Q: What does r²SCAN+rVV10 give for Sr4Te3I2 (No. 12)?
A: The average volume per atom is 41.2 Å³/atom.

Q: What does r²SCAN give for Sc2NbAlB8 (No. 191)?
A: The average volume per atom is 9.3 Å³/atom.

Task: estimate the r²SCAN result for lacunar spinel AlMo4S8 (No. 216).
Answer: average volume per atom 18.0 Å³/atom
In experiments on it, the volume is 17.65 Å³/atom (diffraction).

Task: estimate the r²SCAN result for TaNbMo (Fmm2).
Answer: average volume per atom 17.1 Å³/atom

Task: estimate the r²SCAN result for Y6MgNi2 (No. 71).
Answer: average volume per atom 25.9 Å³/atom

Q: What does r²SCAN give for Mn3GaC (No. 221)?
A: The average volume per atom is 12.6 Å³/atom.
Experiment gives it a volume of 11.83 Å³/atom (diffraction).

Q: What does r²SCAN+rVV10 give for RbLiAg2Te2 (No. 12)?
A: The average volume per atom is 28.0 Å³/atom.

Task: estimate the r²SCAN result for SmCuPb (P63mc).
Answer: average volume per atom 23.3 Å³/atom

Task: estimate the r²SCAN result for Y2Rh2O7 (No. 227).
Answer: average volume per atom 11.8 Å³/atom

Q: What does r²SCAN+U give for Rb2KMoO4 (No. 5)?
A: The average volume per atom is 20.3 Å³/atom.

Task: estimate the r²SCAN result for Zr3V4Fe2 (No. 2).
Answer: average volume per atom 16.0 Å³/atom

Q: What does r²SCAN give for CaBiF5 (P21/c)?
A: The average volume per atom is 14.3 Å³/atom.